Calculated properties

FeCoPdMn (Pmmm) by PET-OMat-S (machine-learned potential) → min. optical phonon freq. at Γ (imag. as negative) 115.2 1/cm
HfC (P63mc), -1.5% biaxial strain in the (0001) plane by PBE → min. optical phonon freq. at Γ (imag. as negative) 64.57 1/cm
tetragonal ordered Sn₀.₅Ge₀.₅O (P4/nmm), under biaxial strain of +4.5% in the (001) plane by rev-vdW-DF2 → min. optical phonon freq. at Γ (imag. as negative) -161.3 1/cm
In2CdF4 (I4/mmm) by CHGNet 0.3.0 (machine-learned potential) → min. optical phonon freq. at Γ (imag. as negative) -60.07 1/cm
tetragonal NaCuSe (P4/nmm), uniaxially strained by +1% along [110] by LDA → min. optical phonon freq. at Γ (imag. as negative) 57.90 1/cm
HLuO2 (Pmn21) by r2SCAN → min. optical phonon freq. at Γ (imag. as negative) 85.98 1/cm, relative permittivity εr (electronic contribution, averaged over directions) 3.487, isotropically averaged refractive index n(λ → ∞) 1.867
trigonal ZrMoCN (P-3m1) by PET-MAD-S 1.6 (machine-learned potential) → min. optical phonon freq. at Γ (imag. as negative) 100.1 1/cm
monoclinic HfPtS₄ (P2/m), uniaxially strained by -3% along [001] by MACE-MPA-0+D3(BJ) (machine-learned potential) → min. optical phonon freq. at Γ (imag. as negative) 39.18 1/cm
C15 CaPd₂ (Fd-3m), at p = 4.5 GPa by r2SCAN → min. optical phonon freq. at Γ (imag. as negative) 66.01 1/cm
hexagonal magnesium selenide (P6₃mc), in the MgS lattice by PBE → min. optical phonon freq. at Γ (imag. as negative) 28.18 1/cm, relative permittivity εr (electronic contribution, averaged over directions) 4.673; vs measured: unstrained MgSe (rock salt, Fm-3m): electronic permittivity 5.9
tetragonal LaYAl₂O₆ (I-42m) by SevenNet-0+D3(BJ) (machine-learned potential) → min. optical phonon freq. at Γ (imag. as negative) -107.9 1/cm
β-MgPd3 (Pm-3m) by MACE-MPA-0 (machine-learned potential) → min. optical phonon freq. at Γ (imag. as negative) 113.8 1/cm
hexagonal RhSn (P6₃/mmc) by AM05 → min. optical phonon freq. at Γ (imag. as negative) 146.8 1/cm
cubic ordered AlAs₀.₇₅P₀.₂₅ (P-43m) by LDA → min. optical phonon freq. at Γ (imag. as negative) 98.65 1/cm
tetragonal LaCuAl₃ (I4mm) by PBEsol → min. optical phonon freq. at Γ (imag. as negative) 113.0 1/cm
tetragonal KLaTa₂O₆ (P4/mmm) by MACE-MPA-0 (machine-learned potential) → min. optical phonon freq. at Γ (imag. as negative) -37.71 1/cm
SnCdSeTe (Pmm2) by PET-OMat-S (machine-learned potential) → min. optical phonon freq. at Γ (imag. as negative) 25.43 1/cm
A15 V₃As, under biaxial strain of +1.5% in the (110) plane by PBE → min. optical phonon freq. at Γ (imag. as negative) 138.7 1/cm
TiSSe, 2D sheet by LDA → min. optical phonon freq. at Γ (imag. as negative) 129.5 1/cm
hexagonal NbWSe₄ (P-6m2), under biaxial strain of -3.6% in the (0001) plane by GFN1-xTB (tight binding) → min. optical phonon freq. at Γ (imag. as negative) 19.08 1/cm
delafossite copper aluminum oxide (R-3m), under biaxial strain of +0.8% in the (0001) plane by PBEsol → min. optical phonon freq. at Γ (imag. as negative) 152.5 1/cm, relative permittivity εr (electronic contribution, averaged over directions) 5.599, isotropically averaged refractive index n(λ → ∞) 2.366, ne − no -0.340; vs measured: unstrained CuAlO2 (R-3m): electronic permittivity 3.6 (single crystal, along c, refractive index from interference fringes)
InGaAlN3 (P3m1) by SevenNet-l3i5 (machine-learned potential) → min. optical phonon freq. at Γ (imag. as negative) 58.21 1/cm
tetragonal IrCuAl₂ (P4/mmm) by PBE → min. optical phonon freq. at Γ (imag. as negative) 113.9 1/cm
monoclinic ordered Ta₀.₅Nb₀.₅VO₅ (Pm) by PBEsol → min. optical phonon freq. at Γ (imag. as negative) 34.31 1/cm, relative permittivity εr (electronic contribution, averaged over directions) 5.654, isotropically averaged refractive index n(λ → ∞) 2.378
rhombohedral ordered ZnS₀.₈Se₀.₂ (R3m) by Stillinger-Weber (force field) → min. optical phonon freq. at Γ (imag. as negative) 46.81 1/cm
trigonal ordered Ge₀.₃₇₅Si₀.₆₂₅ (P3m1) by PET-MAD-S 1.6 (machine-learned potential) → min. optical phonon freq. at Γ (imag. as negative) 68.20 1/cm
HfMoN2 (P-6m2) by PBE → min. optical phonon freq. at Γ (imag. as negative) 144.5 1/cm
ZrO2 (P42/nmc) by PET-MAD-S 1.6+D3(BJ) (machine-learned potential) → min. optical phonon freq. at Γ (imag. as negative) 84.62 1/cm
tetragonal YScP₂ (P4/mmm) by PBEsol → min. optical phonon freq. at Γ (imag. as negative) 131.6 1/cm
wurtzite cadmium sulfide by CHGNet 0.3.0+D3(BJ) (machine-learned potential) → min. optical phonon freq. at Γ (imag. as negative) 64.01 1/cm
rhombohedral Hf₃WC₄ (R-3m) by SevenNet-0 (machine-learned potential) → min. optical phonon freq. at Γ (imag. as negative) 60.03 1/cm
CsLiWO4 (F-43m) by PBE → min. optical phonon freq. at Γ (imag. as negative) -66.14 1/cm